[MACE-MPA-0 (machine-learned potential)] BiGaAg2GeO6 in C2, No. 5: V/N = 15.2 Å³ per atom
[r²SCAN] ε-Ni3N, ε_biax = +3% in the (10-10) plane: V/N = 9.9 Å³ per atom
[r²SCAN] Co4Ru5 in I4/mmm: V/N = 12.1 Å³ per atom
[MACE-MPA-0 (machine-learned potential)] CoCaS2O8 in C2/m, No. 12, ε_[100] = -0.5%, uniaxial: V/N = 13.0 Å³ per atom
[PBEsol] Ni4CoY2Si3 in P-4m2, No. 115, at 6 GPa: V/N = 13.8 Å³ per atom
[PET-OMat-S (machine-learned potential)] VZr2HfN4 in Cm, No. 8: V/N = 11.3 Å³ per atom
[r²SCAN] cubic PbVO3 in Pm-3m: V/N = 11.7 Å³ per atom [experiment: PbVO3 (P4mm): volume 13.49 Å³/atom (293 K, diffraction)]
[r²SCAN] ZnNiAs in F-43m, No. 216: V/N = 14.8 Å³ per atom
[r2SCAN+rVV10] Hg2Pb3S5 in I4/mmm, No. 139: V/N = 24.2 Å³ per atom
[HSE06] CrV3P4 in Pm: V/N = 12.6 Å³ per atom
[r2SCAN-L] ZrTe in P-6m2, No. 187: V/N = 24.3 Å³ per atom [experiment: volume 23.68 Å³/atom (diffraction)]
[SevenNet-l3i5 (machine-learned potential)] Co3CrV4 in P4/mmm, No. 123: V/N = 12.1 Å³ per atom
[sX-LDA] VNa3Te4 in R3m, No. 160, at 4.5 GPa: V/N = 25.0 Å³ per atom
[LDA] MoP2 in C2/m, No. 12, ε_[001] = +2.4%, uniaxial: V/N = 14.3 Å³ per atom
[HSE06] AlIn3Pt4 in I4/mmm, No. 139: V/N = 16.9 Å³ per atom
[r²SCAN] Mn2KS2 in I4/mmm, No. 139: V/N = 18.1 Å³ per atom